DFT results

In substituting for Hg in FrLiHgS2 (I-4m2) (11.1% In) was studied in DD-RSH-CAM (remark: doubtful: the k-mesh, or the interpolation on it, may be too coarse), where its calculated width of the largest electronic gap close to EF equals 1.881 eV, its total spin magnetic moment of the cell equals 1 Bohr magnetons and its maximum spin magnetic moment on a single atom equals 0.034 Bohr magnetons.

Within rev-vdW-DF2, Bi incorporated on the Se sublattice in cinnabar-type HgSe (1 in 12) (remark: doubtful) is found to have a ΔE_sub of 1.1 eV.

A neutral La monovacancy (site 1 of 7) in La13Zn2 (#2) (30-atom cell) was studied in HSE06, where its density of electronic states g(E) within roughly 0.4 eV on either side of the Fermi level equals 1.081 states/eV per atom.

A neutral Cl vacancy (next to 1 Cs, 3 K and 2 Rb) in CsRbK2Cl4 (P2/m) (32-atom cell, from the pure elements) was studied in LDA (remark: doubtful: it includes the strain energy of another functional's geometry), where its formation enthalpy equals 4.7 eV.

Within HSE06+D3, a 2D sheet of InSbSe3 (#156) (2 layers) is found to have a calculated band gap Eg of 0.8 eV. As measured, bulk InSbSe3 (Pnma) has a band gap of 0.92 eV (optical measurement).

ordered InAs0.25Sb0.75 (#121) was studied in PBEsol, where its elastic stiffness c44 equals 28.28 GPa, its Poisson's ratio from the Hill-averaged bulk and shear moduli equals 0.296, its Vickers hardness predicted by an empirical model equals 3.252 GPa, its isotropic aggregate VP equals 3.621 km/s, its polycrystalline transverse sound velocity equals 1.950 km/s and its Debye temperature (elastic) equals 202.1 K.

Within HISS, the (1 1 0) face of antifluorite Mg2Ge (#225) (11.2 Å film) is found to have a calculated band gap Eg of 0.8 eV. In the lab, bulk Mg2Ge (Fm-3m) shows a band gap of 0.57 eV (0 K, indirect).

La6AlTe2 (#189) was studied in PBEsol, where its bulk elastic modulus equals 52 GPa.

Within r2SCAN, Sr2ZnO3 (#15) is found to have an enthalpy of formation of -2.5 eV per atom.

Cd incorporated on the In sublattice (site 2 of 2) in Zr3In (#194) (1 in 8) was studied in r2SCAN+SOC, where its density of electronic states g(E) within roughly 0.4 eV on either side of the Fermi level equals 0.928 states/eV per atom.

A neutral In antisite on the As site (site 2 of 2) in In3P2As (#6) (24-atom cell, from the pure elements) was studied in MS2 (remark: doubtful: it includes the strain energy of another functional's geometry), where its formation enthalpy equals 2.2 eV.

Within r2SCAN, Y3LuZn4P4O4 (#6) is found to have a conduction-band effective mass of 0.42 m_e.

The (1 0 0) face of ScPd4Au3 (#139) (10.2 Å film) was studied in r2SCAN, where its nearest-neighbor distance averaged over all atoms equals 2.758 angstrom, its film thickness (nucleus to nucleus) equals 8.294 angstrom and its minimum nearest-neighbour distance equals 2.689 angstrom.

Nb substituting for Ti (6-fold site) in Ti2Co (Fd-3m) (1 in 16) was studied in r2SCAN, where its ΔE_sub equals 0.5 eV.

Within r2SCAN, a neutral Cu antisite on the Al site (site 1 of 3) in PtCuAl6 (#123) (32-atom cell, from the pure elements) is found to have a formation enthalpy of 0.1 eV.

Within MACE-MPA-0 (machine-learned potential), Fe incorporated on the Mn sublattice in MnCuZn6 (#123) (1 in 4) (remark: doubtful: it relaxed to a cell whose proportions differ from the given one's by over 8%) is found to have a ΔE_sub of 0.2 eV.

The (11-20) face of TaWMo4Al2 (#166) (8.9 Å film) was studied in PET-MAD-S 1.6 (machine-learned potential), where its surface energy σ equals 2.5 J m-2.

ordered TiRhAs0.75P0.25 (#215) was studied in PBEsol, where its conduction-band effective mass equals 0.59 m_e.

Within r2SCAN, a neutral Sn antisite on the Nb site in NbSn2S6 (#148) (36-atom cell) is found to have a density of electronic states g(E) within roughly 0.4 eV on either side of the Fermi level of 0.234 states/eV per atom.

Na2YInI6 (#146) was studied in AK13, where its calculated width of the largest electronic gap close to EF equals 3.317 eV and its calculated highest occupied to lowest unoccupied eigenvalue gap equals 3.317 eV.

The (1 0 1) face of CsCuF3 (#127) (8.4 Å film) was studied in HSE06, where its calculated band gap Eg equals 3.7 eV.

Al incorporated on the Mo sublattice in W2TiMoTe8 (#1) (1 in 4) was studied in r2SCAN+rVV10, where its ΔE_sub equals 0.8 eV.

The (1 1 0) face of V2Mo (#139) (6.4 Å film) was studied in mBEEF, where its work function Φ equals 4.8 eV.

Within HISS, the (1 0 0) face of HfAsP (#129) (10.7 Å film) (remark: doubtful) is found to have a density of electronic states g(E) within roughly 0.2 eV on either side of the Fermi level of 0.312 states/eV per atom.